Simulation summary

[DFT (PBE)] Mg3NiO4 in No. 221 (remark: not the ground state): calculated bandgap energy = 0.0 eV
[DFT (PBE)] MoW (0 1 0) surface in No. 65, film 6.7 angstroms in thickness: average distance from each atom to its closest neighbor = 2.689 Å, slab thickness d between the centres of the outermost atoms = 4.364 Å, smallest interatomic separation = 2.667 Å
[optB88-vdW] Se2Te2TiW in No. 187: near-Fermi-level density of states (DOS, window half-width ≈ 0.4 eV) = 0.479 states/eV per atom
[PBE+D3(BJ)] AlGaP2 in No. 160 (remark: doubtful: it includes the strain energy of another functional's geometry): ΔE_f = -0.5 eV/atom
[DFT (PBEsol)] vacancy-ordered double perovskite Cl6Cs2Sn (1 1 0) surface, film 3.7 angstroms in thickness: average distance from each atom to its closest neighbor = 2.668 Å, slab thickness d between the centres of the outermost atoms = 3.451 Å, smallest interatomic separation = 2.453 Å
[DFT-LDA] BiSbSnTe4 in No. 160, freestanding sheet, 2-layer slab: EA = 4.5 eV
[HSE06 hybrid DFT] LiIO3 in P3, neutral F interstitial, 30-atom cell: calculated largest gap near E_F = 3.600 eV, calculated HOMO-LUMO gap = 0.745 eV, total spin magnetic moment of the cell = 0.988 Bohr magnetons, maximum spin magnetic moment on a single atom = 0.151 Bohr magnetons; vs expt.: undoped LiIO3 (P63): optical gap 4.0 eV (single crystal, approximate one-photon absorption edge)
[PET-OMAD-S (machine-learned potential)] TaSiC2 in P63mc, N substituting for C (next to 4 Ta), 1 in 24: substitution energy E_sub = -1.9 eV
[PET-OMat-S (machine-learned potential)] LaPt2Si2 in No. 67, substitutional In on the Si site (In(Si)) (5-fold site), 1-in-12 replacement: substitution energy E_sub = 0.7 eV
[DFT (PBEsol)] HgSnTi2 (1 1 0) surface in No. 47, film 4.8 angstroms in thickness: work function Φ = 4.4 eV
[HSE06 hybrid DFT] AsIn3Sb2 (1 0 0) surface in No. 119, film 9.1 angstroms in thickness: EA = 3.7 eV
[PW91] L12 Fe3Pt (1 1 1) surface, film 6.4 angstroms in thickness: near-Fermi-level density of states (DOS, window half-width ≈ 0.2 eV) = 1.266 states/eV per atom, spin polarization ratio near the Fermi energy = -66.37 %, maximum spin magnetic moment on a single atom = 2.918 Bohr magnetons
[HSEsol] MgO2Zn in No. 31: calculated bandgap energy = 3.4 eV; vs expt.: MgO2Zn (alloy, P63mc): band gap 4.5 eV (film)
[PBE+D3(BJ)] zinc-blende InP (1 1 0) surface, film 6.3 angstroms in thickness: γ_surf = 0.8 J/m^2; vs expt.: surface energy 0.86 J/m² (single crystal, (110) face, indentation bend fracture)
[SevenNet-0 (machine-learned potential)] C4Mg3Ni in No. 71 (remark: doubtful: it relaxed to a cell whose proportions differ from the given one's by over 8%): volume per atom = 11 Å^3/atom
[PET-MAD-S 1.6+D3(BJ) (machine-learned potential)] BiSbSeTe2 in No. 160: volume per atom = 32 Å^3/atom
[revPBE] CaGaGeH in P3m1, (11-20) surface, 4.2 Å film: EA = 3.3 eV
[MS2] Ga2Li3 (0001) surface in No. 166, film 9.2 angstroms in thickness: near-Fermi-level density of states (DOS, window half-width ≈ 0.2 eV) = 0.463 states/eV per atom
[DFT (PBEsol)] AsCuMg in No. 129, substitutional Te on the As site (Te(As)), 1-in-8 replacement: near-Fermi-level density of states (DOS, window half-width ≈ 0.4 eV) = 0.140 states/eV per atom
[PW91] CaF6Sr2 in No. 164, neutral interstitial H atom (H(i)), 36-atom simulation cell: total spin magnetic moment of the cell = 1 Bohr magnetons, maximum spin magnetic moment on a single atom = 0.609 Bohr magnetons
[rSCAN] C15 TiCo2 in Fd-3m, Mo substituting for Ti, 1 in 8: near-Fermi-level density of states (DOS, window half-width ≈ 0.4 eV) = 1.044 states/eV per atom, spin polarization ratio near the Fermi energy = -26.74 %, maximum spin magnetic moment on a single atom = 1.382 Bohr magnetons
[DFT (PBEsol)] Fe2MnO4 in No. 227: density ρ = 5.692 g/cm3, average distance from each atom to its closest neighbor = 1.935 Å, cell parameter a = 8.135 Å, Mn–neighbour distance averaged over the 4 closest atoms = 1.943 Å; vs expt.: density 5 g/cm³ (spinel, 293 K), a = 8.474 Å (spinel, synthetic)
[optB88-vdW] Pd3CuSn4 in P-3m1, (10-10) surface, 7.1 Å film (remark: doubtful): near-Fermi-level density of states (DOS, window half-width ≈ 0.2 eV) = 0.496 states/eV per atom
[DFT-LDA] NbSi4Ti3 in No. 47, neutral Si-on-Nb antisite defect (Si(Nb)), 32-atom simulation cell: mean radial displacement of the defect's first coordination shell (positive outward) = -0.023 Å, greatest distance moved by any host atom = 0.200 Å